DFT results

Compound  Symmetry  System  experiment  Method  Remark  Result
wurtzite GaN  P63mc  +2.4% biaxial strain in the (0001) plane  -  PBE  -  perpendicular strain ε⊥ along the (0001) normal -1.041 %
rhombohedral ScBi2FeO6 (scandium bismuth iron oxide)  R3  ε_biax = +2% in the (0001) plane  -  PBE  doubtful  effective mass of electrons 3.67 m_e
cubic spinel trigermanium tetranitride  -  -  -  PBE+D3  doubtful: it includes the strain energy of another functional's geometry  energy relative to the P31c phase 64.95 meV atom⁻¹
dolomite-type BaB2TiO6  -  uniaxial strain ε = +3% along [0001]  unstrained BaB2TiO6 (R-3): volume 11.92 Å³/atom (diffraction)  SevenNet-0 (machine-learned potential)  -  volume 12.7 Å3/atom
HgAgO  F-43m  -  -  PBEsol  -  mean density of states in a window of roughly ±0.2 eV centred on EF 0.260 states/eV per atom; mean carrier speed at the Fermi energy 6.394 10⁵ m/s
W2MoS4Se2  -  sheet  -  PBE  doubtful  valence band maximum below the vacuum level 5.81 eV
rhombohedral GaSbSTe2  R3m  -  -  PBE+D3(BJ)  -  mean density of states in a window of roughly ±0.2 eV centred on EF 0.355 states/eV per atom
rhombohedral Na2HCl  R-3m  -  -  PET-OMat-S+D3(BJ) (machine-learned potential)  -  lowest optical phonon frequency at Γ (imaginary shown as negative) 139.8 1/cm
hexagonal WHfS2Te2  P-6m2  ε_biax = +1% in the (0001) plane  -  MS2  -  mean density of states in a window of roughly ±0.2 eV centred on EF 0.304 states/eV per atom
tetragonal Sc3P2 (scandium phosphide)  P4/m  -1.5% biaxial strain parallel to (001), zero out-of-plane strain  -  PBE  -  nearest-neighbor distance averaged over all atoms 2.593 Å; distance from scandium to the closest atom in its first coordination shell 2.535 Å; maximum distance from Sc to its first-shell neighbors 3.020 Å
orthorhombic HfZrTi2O8 (hafnium zirconium titanium oxide)  C222  -  -  r2SCAN  -  calculated minimum direct band gap 2.604 eV
tetragonal Ba2MnReSb4 (barium manganese rhenium antimonide)  I-4m2  -  -  PBE  -  net magnetization 0.33 μB/atom